Calculated properties

When Na2HoIO6 (P21/c, #14) is calculated with r2SCAN meta-GGA (remark: 4f levels left out), the convex hull distance ΔE_hull is 0.0 meV per atom, the ρ is 5.77 g cm⁻³ and the ΔHf (incl. SOC) is -1.850 eV atom⁻¹.
We ran r2SCAN meta-GGA on TiPt9In2 (P4/mmm, #123) and found that its elastic stiffness constant C11 is 316 GPa, its elastic stiffness constant C12 is 188 GPa, its elastic stiffness constant C13 is 187 GPa, its elastic stiffness constant C33 is 309 GPa, its elastic stiffness constant C44 is 93.1 GPa and its elastic stiffness constant C66 is 101 GPa.
We ran r2SCAN meta-GGA on La3MgC4 (C2/m) and found that its ε2^inter(0.5 eV) is 47, its ε2^inter(0.75 eV) is 35, its ε2^inter(1 eV) is 21, its ε2^inter(1.25 eV) is 13, its ε2^inter(1.5 eV) is 11 and its ε2^inter(2 eV) is 12.
When calcium pyroniobate (Ca2Nb2O7) (Cmc21, #36) is calculated with r2SCAN meta-GGA, the ΔEf is -3.18 eV atom⁻¹. Measurements on Ca2Nb2O7 (P21) find a formation enthalpy of -3346 kJ/mol (298.15 K).
When FeTi6N4 (Cmcm, #63) is calculated with HSE06 hybrid DFT, the calculated Eg is 0.00 eV.
When C5H3NO3S (Pna21, #33) is calculated with r2SCAN+rVV10 shifted to the HSE06 gap, the long-wavelength index of refraction is 1.91, the clamped-ion dielectric permittivity ε(∞) is 3.64, the 589 nm refractive index is 2.00, the double refraction at long wavelengths is 0.397, the birefringence at a wavelength of 589 nm is 0.512 and the Abbe number is 11.
We ran r2SCAN meta-GGA on Y3AlN2 (P63/mmc, #194) and found that its Vzz(Al) is -6.40 ×10²¹ V/m², its aluminum electric field gradient (EFG) asymmetry parameter is 0.00, its absolute value of eQV_zz/h at the aluminum nucleus is 22.7 MHz, its highest nuclear quadrupole resonance frequency of aluminum is 6.80 MHz, its Vzz(N) is 0.32 ×10²¹ V/m² and its nitrogen electric field gradient (EFG) asymmetry parameter is 0.00.
When PaBe13 (Fm-3c) is calculated with r2SCAN meta-GGA, the CIE 1976 lightness is 77, the CIELAB a* is 0.00, the CIELAB b* is -2 and the C*ab is 2.
We ran r2SCAN with spin–orbit coupling on Al(HPO4)(H2PO4)·4H2O (P21, #4) and found that its hole-band spin splitting is 2 meV and its spin splitting ΔCB is 0.00 meV.
We ran r2SCAN+U on TiTa2O6 (C2/m, #12) and found that its B0 is 237 GPa.
We ran r2SCAN meta-GGA on PdAuSi (F-43m) and found that its B0 is 156 GPa.
We ran r2SCAN meta-GGA on CaPt4As6 (C2/c) and found that its average Bader volume of Ca is 14.1 Å3, its average Bader volume of Pt is 22.9 Å3 and its average Bader volume of As is 18.1 Å3.
We ran r2SCAN meta-GGA on Ca3Ni2Ge4 (C2/m) and found that its density of electronic states at εF is 0.39 per eV per atom.
When K3BrCl2 (P-3m1, #164) is calculated with HSE06 hybrid DFT, the calculated smallest direct band-gap energy Eg,dir is 5.89 eV, the bandgap calculated with spin–orbit coupling (SOC) is 5.73 eV and the calculated min. direct gap (incl. SOC) is 5.73 eV.
When CaYPd2 (P4/mmm) is calculated with r2SCAN meta-GGA, the Vzz(Ca) is 0.24 ×10²¹ V/m², the calcium electric field gradient (EFG) asymmetry parameter is 0.00, the absolute value of eQV_zz/h at the calcium nucleus is 0.235 MHz, the highest nuclear quadrupole resonance frequency of calcium is 0.050 MHz, the Vzz(Y) is -0.63 ×10²¹ V/m² and the yttrium electric field gradient (EFG) asymmetry parameter is 0.00.
We ran r2SCAN meta-GGA on La2Cu3Ga4Sn (P-4m2, #115) and found that its reflectivity (450 nm) is 54 %, its reflectivity (550 nm) is 55 %, its reflectivity (633 nm) is 55 % and its reflectivity (650 nm) is 55 %.
When Cu2MgMn4(PO4)6 (P1) is calculated with r2SCAN+U, the number of 3d electrons per copper atom in filled states is 9.2, the centroid of the occupied Cu 3d PDOS (E_VBM = 0) is -3.74 eV, the number of 3d electrons per manganese atom in filled states is 4.9, the centroid of the occupied Mn 3d PDOS (E_VBM = 0) is -3.59 eV, the number of 3p electrons per phosphorus atom in filled states is 1.0 and the centroid of the occupied P 3p PDOS (E_VBM = 0) is -5.68 eV.
When LaNiRhZn (R3m, #160) is calculated with r2SCAN meta-GGA, the absolute value of eQV_zz/h at the nickel nucleus is 22.7 MHz, the highest nuclear quadrupole resonance frequency of nickel is 11.3 MHz, the Vzz(Rh) is 12.1 ×10²¹ V/m², the rhodium electric field gradient (EFG) asymmetry parameter is 0.00, the Vzz(Zn) is 8.87 ×10²¹ V/m² and the zinc electric field gradient (EFG) asymmetry parameter is 0.00.
We ran r2SCAN+rVV10 on C17H19ClN2Ti (P-1, #2) and found that its density of states effective mass for electrons is 17 m_e, its effective conduction band density of states (300 K) is 1.8e+21 cm⁻³, its spacing of the two lowest CBs is 0.77 eV, its effective hole mass is 44 m_e, its effective hole mass for density of states calculations is 13 m_e and its Nv at 300 K is 1.1e+21 cm⁻³.
We ran r2SCAN meta-GGA on RhIr5B4 (C2/m, #12) and found that its density of electronic states at εF is 0.33 per eV per atom.
When HgTiMoO6 (P3, #143) is calculated with r2SCAN meta-GGA, the calculated min. direct gap (incl. SOC) is 2.30 eV.
We ran r2SCAN+U on Mn3Fe2O8 (Pmn21, #31) and found that its electron effective mass along a is 2.1 m_e, its c-axis electron effective mass is 3.0 m_e and its electron effective mass along b is 6.4 m_e.
When PbCeWO6 (P-31c, #163) is calculated with r2SCAN meta-GGA, the energy offset between the first and second valence bands is 0.95 eV.
We ran r2SCAN+rVV10 on Ca(BF4)2 (R-3) and found that its conduction-band effective mass is 3.90 m_e.
When TiV5Mo6 (Immm, #71) is calculated with r2SCAN meta-GGA, the CIE 1976 lightness is 82, the CIELAB a* is -2, the CIELAB b* is 3 and the C*ab is 3.
When KLiReBr6 (P-31c) is calculated with r2SCAN+rVV10, the convex hull distance ΔE_hull is 49 meV per atom, the cohesive energy Ec is 3.21 eV atom⁻¹, the ρ is 4.27 g cm⁻³ and the ΔHf (incl. SOC) is -1.042 eV atom⁻¹.
We ran r2SCAN meta-GGA on NdNi2B2C (I4/mmm, #139) and found that its CIE 1976 lightness is 75, its CIELAB a* is 0.00, its CIELAB b* is -4 and its C*ab is 4.
We ran r2SCAN meta-GGA on TiTaCrRh (P4mm, #99) and found that its unscreened Drude plasma frequency ħω_p is 2.87 eV, its minimum unscreened plasma energy over polarizations is 2.27 eV, its first (lowest) plasmon energy is 14.13 eV, its solar absorptance of an opaque sample is 39 %, its T_vis of a 10 nm film is 15 % and its width of the hyperbolic frequency range is 0.00 eV.
When RbAgBrF (P-6m2, #187) is calculated with r2SCAN+rVV10, the cell volume per atom is 23.5 Å^3/atom.
When Mg6IrBi2 (Immm, #71) is calculated with r2SCAN+rVV10, the Vzz(Bi) is 23.7 ×10²¹ V/m², the bismuth electric field gradient (EFG) asymmetry parameter is 0.91, the absolute value of eQV_zz/h at the bismuth nucleus is 242 MHz and the highest nuclear quadrupole resonance frequency of bismuth is 37.5 MHz.
We ran r2SCAN meta-GGA on CaY2Au4Al (R-3m, #166) and found that its average Bader volume of Ca is 13.2 Å3, its average Bader volume of Y is 14.9 Å3, its average Bader volume of Au is 28.8 Å3 and its average Bader volume of Al is 12.9 Å3.
We ran r2SCAN+rVV10 on CsKSn2Bi2 (P3m1, #156) and found that its density of states effective mass for electrons is 0.34 m_e, its effective conduction band density of states (300 K) is 4.9e+18 cm⁻³, its spacing of the two lowest CBs is 0.33 eV, its effective hole mass is 0.19 m_e, its effective hole mass for density of states calculations is 0.64 m_e and its Nv at 300 K is 1.3e+19 cm⁻³.